Calculated properties

Sn2CGe in P63mc, hexagonal was studied in DFT-r2SCAN (remark: without LO-TO splitting), where its ω_max(Γ) equals 546 1/cm.
Within EAM (force field), MoTa5 in Cmmm, orthorhombic (remark: without LO-TO splitting) is found to have an ω_max(Γ) of 194 1/cm.
Within PET-OMat-S (machine-learned potential), SnGeSe4 in C2 (-3% uniaxial strain along [100], other dimensions held) (remark: without LO-TO splitting) is found to have an ω_max(Γ) of 272 1/cm.
Within DFT-HSE06, AlCdSiN3 in P21, monoclinic ((100) biaxial strain, ε = -1.5%) (remark: without LO-TO splitting) is found to have an ω_max(Γ) of 936 1/cm.
Within DFT-PBEsol, AlInMgSe4 in I-4, tetragonal (remark: without LO-TO splitting) is found to have an ω_max(Γ) of 363 1/cm.
magnesium indium selenide (MgIn2Se4) in P-42m, tetragonal was studied in PET-OMAD-S (machine-learned potential) (remark: without LO-TO splitting), where its ω_max(Γ) equals 289 1/cm.
Al2CF2 in P-3m1, trigonal was studied in DFT-r2SCAN (remark: without LO-TO splitting), where its ω_max(Γ) equals 810 1/cm.
CsRbV2N4 in F-43m (+2% uniaxial strain along [110]) was studied in DFT-PBEsol (remark: without LO-TO splitting), where its ω_max(Γ) equals 1044 1/cm.
Within DFT-PBEsol, Ba2KAsO5 in Immm, orthorhombic (remark: without LO-TO splitting) is found to have an ω_max(Γ) of 594 1/cm.
Zr6ScGa2P3 in C2/m was studied in DFT-PBEsol (remark: without LO-TO splitting), where its ω_max(Γ) equals 433 1/cm.
Within DFT-r2SCAN, NiFeMn2 in Pmm2, orthorhombic (under 6 GPa pressure) (remark: without LO-TO splitting) is found to have an ω_max(Γ) of 347 1/cm.
SnCaSe2 in P4/mmm, tetragonal was studied in DFT-PBEsol (remark: without LO-TO splitting), where its ω_max(Γ) equals 183 1/cm.
Within PBEsol+D3(BJ), zinc-blende BP in F-43m (+4.5% shear strain between [110] and [001]) (remark: without LO-TO splitting) is found to have an ω_max(Γ) of 850 1/cm. In the lab, unstrained BP (zinc blende, F-43m) shows a highest zone-centre phonon of 794 cm⁻¹ (300 K, Raman scattering).
Within SevenNet-0 (machine-learned potential), Ca3AsF3 in P21/m, monoclinic (remark: without LO-TO splitting) is found to have an ω_max(Γ) of 437 1/cm.
Within DFT-PBEsol, zinc-blende cadmium(II) telluride in F-43m, cubic ([110] axis strained uniaxially by +3%) (remark: without LO-TO splitting) is found to have an ω_max(Γ) of 141 1/cm. Measurements on unstrained CdTe (F-43m) find a highest zone-centre phonon of 141 cm⁻¹ (Raman scattering).
Within DFT-PBEsol, InB3Sb2As2 in Amm2 (-4.5% biaxial strain in the (001) plane) (remark: without LO-TO splitting) is found to have an ω_max(Γ) of 609 1/cm.
Within DFT-PBEsol, Al2Cu2SeS3 in C2, monoclinic ([010] axis strained by +2%, remaining dimensions unchanged) (remark: without LO-TO splitting) is found to have an ω_max(Γ) of 417 1/cm.
Within DFT-PBEsol, KCsSbH in P3m1, trigonal (remark: without LO-TO splitting) is found to have an ω_max(Γ) of 1600 1/cm.
Ga2ZnCuSr in I-4m2, tetragonal was studied in DFT-HSE06 (remark: without LO-TO splitting), where its ω_max(Γ) equals 196 1/cm.
Within MACE-MPA-0 (machine-learned potential), AuAgK2Te2 in P-6m2, hexagonal (remark: without LO-TO splitting) is found to have an ω_max(Γ) of 144 1/cm.
Hg7S2Se2Te3 in C2/m was studied in DFT-r2SCAN (remark: without LO-TO splitting), where its ω_max(Γ) equals 188 1/cm.
Within DFT-r2SCAN, chalcopyrite lithium indium ditelluride ((110) biaxial strain, ε = +0.8%) (remark: without LO-TO splitting) is found to have an ω_max(Γ) of 311 1/cm.
Within DFT-r2SCAN, MgAg2SiS3Se in Cm, monoclinic (remark: without LO-TO splitting) is found to have an ω_max(Γ) of 498 1/cm.
Within PET-OMat-S (machine-learned potential), InBiS2 in R3m, rhombohedral (remark: without LO-TO splitting) is found to have an ω_max(Γ) of 230 1/cm.